{"compound": "Co3Fe2", "system": "slab model of the (0001) surface, film thickness ~8 Å, {111}-oriented with respect to the parent cubic axes", "method": "PBEsol+DMFT", "calculated Eg [eV]": 0.00}
{"compound": "monoclinic PtSnZrS6", "space_group": "Cm", "system": "freestanding sheet, 2L", "method": "HSE06", "calculated Eg [eV]": 2.10}
{"compound": "Gd2Si2O7", "space_group": "P21/c", "system": "(010) surface, 5.5 Å film", "method": "HSE06", "calculated Eg [eV]": 5.11}
{"compound": "monoclinic TeO3", "space_group": "C2/m", "system": "freestanding sheet, 1 layer thick", "experimental value": "bulk TeO3 (VF3-type rhombohedral (phase I, beta-TeO3), R-3c): band gap 3.25 eV (powder)", "method": "TASK", "calculated Eg [eV]": 4.03}
{"compound": "orthorhombic TaCa3N3", "space_group": "Cmcm", "system": "(001)-oriented surface, thickness t = 5.1 Å", "method": "HISS", "calculated Eg [eV]": 1.73}
{"compound": "cubic RhLiK2F6", "space_group": "Fm-3m", "method": "HSE06", "calculated Eg [eV]": 4.49}
{"compound": "Cu2TeSe3", "space_group": "Cc", "method": "HSE12", "calculated Eg [eV]": 1.38}
{"compound": "Sc2Pd3Au4", "space_group": "C2/m", "system": "(100) surface, 8.6 Å film", "method": "LDA", "calculated Eg [eV]": 0.00}
{"compound": "tetragonal In3Sc2Sr", "space_group": "P4/mmm", "system": "(101)-oriented surface, thickness t = 3.5 Å", "method": "r2SCAN", "calculated Eg [eV]": 0.00}
{"compound": "Ta4ReMo2Ir", "space_group": "Pmmm", "method": "WC", "calculated Eg [eV]": 0.00}
{"compound": "tetragonal Be2SrN2", "space_group": "I4/mcm", "system": "(100)-oriented surface, thickness t = 8.4 Å", "method": "HSE06", "calculated Eg [eV]": 2.60}
{"compound": "rhombohedral BiY4Mg3", "space_group": "R-3m", "system": "(11-20)-oriented surface, thickness t = 10.6 Å", "method": "HSE12s", "calculated Eg [eV]": 0.00}